DFT results

- tetragonal PbTiO₃ (P4mm): B3LYP calculated bandgap energy 3.15 eV
- rock-salt CsCl (Fm-3m), at 1.5 GPa: GW (G₀W₀@LDA) calculated bandgap energy 7.65 eV [experiment: CsCl (Pm-3m) at ambient pressure: band gap = 8.3 eV]
- La₂Ni₈ZnGa (P6̄m2): DFT-PBEsol calculated bandgap energy 0.00 eV
- ScInN₂ (C2/m): DFT-PBEsol calculated bandgap energy 1.44 eV